First-principles data

DFT (PBEsol) gives Au4Pb in I4/mmm a volume per atom of 23.4 A^3/atom.
hybrid DFT (HSE06) predicts that TiPt2Al in Fm-3m has a theoretical bandgap energy of 0.00 eV.
DFT (r2SCAN) predicts that KMoOsO6 in P312 has a median ħω of optical transitions of 4.520 eV.
DFT (PBEsol) predicts that Sc5Ru4In in P4/mmm has a lowest optical phonon frequency at Γ (imaginary shown as negative) of 49.98 cm^-1.
DFT (r2SCAN) predicts that TaPd2Cu in P4/mmm (using the TaAu2Cu cell parameters) has an average nearest-neighbor distance of 2.752 Å and a mean Pd-site bond distance (CN = 12) of 2.831 Å.
DFT (PBEsol) gives GeSn4S2Te3 in I4/mmm a volume per atom of 27.1 A^3/atom.
As measured, unstrained SnSe2 (P-3m1) has a volume of 25.64 Å³/atom (diffraction). r2SCAN+rVV10 predicts that 1T-SnSe2 in P-3m1 (-0.75% biaxial strain in the (10-10) plane) has a volume per atom of 26.1 A^3/atom.
rev-vdW-DF2 gives OsHBr2Cl4 in C2/m (-3% biaxial strain in the (100) plane) a max. atomic spin moment ms of 1.822 Bohr magnetons, an energy relative to the unstrained structure of 5.931 meV/atom and an average in-plane stress (σxx + σyy)/2 (tensile > 0) of -1.273 GPa.
DFT (PBEsol) gives PtCoNi in P3m1 a ΔHf of 0.06 eV atom⁻¹.
DFT (PBEsol) gives TaCo in Cmcm an isotropic aggregate VS of 2.573 km s⁻¹ and a Debye temperature from elastic wave velocities of 357.3 K.
r2SCAN+D3(BJ) predicts that BiCl5 in P63/mmc (remark: doubtful) has a mh* (harmonic average over directions) of 3.720 m_e.
DFT (PBEsol) gives Mg7Sn in Fm-3m a volume per atom of 22.5 A^3/atom.
Experimentally, FeBiO3 (R3c) has a volume of 12.46 Å³/atom (298 K, diffraction). PET-OMat-S (machine-learned potential) predicts that FeBiO3 in Pm-3m (remark: not the ground state) has a volume per atom of 12.2 A^3/atom.
rev-vdW-DF2 gives SbAlBr6 in C2/m a theoretical bandgap energy of 2.53 eV.
PBEsol+DMFT predicts that Fe3Ni5 in P4/mmm (using the Pt3Ni5 cell parameters) has a maximum PM-phase persistent d-shell moment of 2.563 Bohr magnetons and a maximum equal-time d-shell moment of 2.782 Bohr magnetons.
OFR2 gives InSb2Se4 in Cm (Cm ordering) (remark: doubtful: it includes the strain energy of another functional's geometry) a ΔHf of -0.31 eV atom⁻¹.
vdW-DF-cx gives VHg in P21/m an average DOS within approximately ±0.2 eV of the Fermi level of 1.035 states/eV per atom and an avg. Fermi velocity vF of 2.729 10⁵ m/s.
r2SCAN+D3(BJ)+SOC gives C20H16Br2 in P-1 (external pressure of 3 GPa) (remark: doubtful) a mh* (harmonic average over directions) of 2.425 m_e.
r2SCAN+D3(BJ)-ATM predicts that Zr6WPd in I4/mmm has a ΔHf of -0.09 eV atom⁻¹.
hybrid DFT (HSE06) predicts that LiVTe2 in P63/mmc (remark: doubtful) has a mh* (harmonic average over directions) of 0.520 m_e.
PBEsol+DMFT gives Pb2RuBiO6 in Fm-3m a maximum PM-phase persistent d-shell moment of 2.406 Bohr magnetons and a maximum equal-time d-shell moment of 2.721 Bohr magnetons.
DFT (PBEsol) gives WPt3 in P4/mmm an average DOS within approximately ±0.2 eV of the Fermi level of 0.722 states/eV per atom and an avg. Fermi velocity vF of 5.508 10⁵ m/s.
hybrid DFT (HSE06) gives K2ZrCl4Br2 in I4/m a theoretical smallest valence-to-conduction band gap at the same k-point of 4.609 eV, a Hill-averaged shear modulus GH of 4.60 GPa, a Young's modulus (Voigt–Reuss–Hill average) of 11.66 GPa, a c11 of 12.93 GPa, a c12 of 3.45 GPa and a c13 of 6.88 GPa.
hybrid DFT (HSE06) predicts that B2AsP in P-4m2 has a bulk modulus K of 159 GPa.